Computed values

MnCo2Pd (P4mm) / PET-OMat-S (machine-learned potential) / atomic volume: 12.8 A^3/atom
AlGaSc2N4 (P4/mmm, tetragonal), (110) surface, 4.3 Å thick film / PBEsol / ionization potential: 3.72 eV
GeSi5 (P-1), Al substituting for Ge, 1 in 4 / PET-OMat-S (machine-learned potential) / substitution energy E_sub: 0.59 eV
TiSi2O6 (C222, orthorhombic), V_O^{×} defect (next to 2 Si), 36 atoms/cell / LDA / calculated largest energy gap near the Fermi level: 3.450 eV / calculated ε(lowest unoccupied) − ε(highest occupied): 3.450 eV
zincblende CdTe / HSE06@PBE / calculated largest energy gap near the Fermi level: 1.552 eV / calculated ε(lowest unoccupied) − ε(highest occupied): 1.552 eV [measured: band gap 1.5 eV (zinc blende)]
NiCoFe (I4mm, tetragonal) / EAM (force field) / C44: 109.3 GPa / Poisson's ratio ν_H in the Hill approximation: 0.338 / polycrystalline P-wave velocity: 5.181 km s⁻¹ / polycrystalline transverse sound velocity: 2.561 km s⁻¹ / Debye characteristic temperature from elastic data: 382.5 K [measured: NiCoFe (alloy, Fm-3m): Poisson's ratio 0.34 (isotropic average from single-crystal sound velocities)]
ZnMgO2 (P-4m2, tetragonal), V_Zn^{×} defect, 32 atoms/cell / LDA / total magnetization of the cell: 2 Bohr magnetons / maximum spin magnetic moment on a single atom: 0.245 Bohr magnetons
ZnCdS2 (P3m1, trigonal), Cd_Zn^{×} defect, 36-site supercell, all Δμ = 0 relative to the elemental phases / PBEsol / E_f: 0.27 eV
PdCs2C2 (P-3m1, trigonal), Ga_C defect, substituted fraction x = 1/12 / r²SCAN+D3(BJ) / calculated largest energy gap near the Fermi level: 0.931 eV
GaB2As3 (P3m1, trigonal), C_B defect (site 1 of 2), substituted fraction x = 1/8 / SCAN (remark: doubtful: the moment doesn't fit the electron count, so bands are partly filled on this k-mesh) / total magnetization of the cell: 0.556 Bohr magnetons / maximum spin magnetic moment on a single atom: 0.153 Bohr magnetons
EuCuAs (P63/mmc), neutral As vacancy, 24-atom cell, from the pure elements / LDA / E_f: 3.98 eV
moncheite (PtTe2), I_Te defect, substituted fraction x = 1/18 / LDA / D(E) averaged from about 0.4 eV below to about 0.4 eV above E_F: 0.401 states/eV per atom